Simulation summary

[GGA-PBEsol] Ba2HfO6Pt (Fm-3m): elastic Debye temperature = 457.1 K
[GGA-PBEsol] Cu2Al2TeSeS2 (P1): longitudinal speed of sound in a polycrystal = 5.102 km/s, transverse speed of sound in a polycrystal = 2.629 km/s, elastic Debye temperature = 318.8 K
[AM05] 4H-CSi (P6_3mc), under biaxial strain of +1.5% in the (10-10) plane: volume = 10.7 Å³ per atom [observed: unstrained CSi (R3m): volume = 10.36 Å³/atom (diffraction)]
[r2SCAN+rVV10] PbBrI (P21/m), +2% biaxial strain in the (100) plane, other dimensions held: energy relative to the unstrained cell = 3.436 meV/atom, mean in-plane stress, positive in tension = 0.669 GPa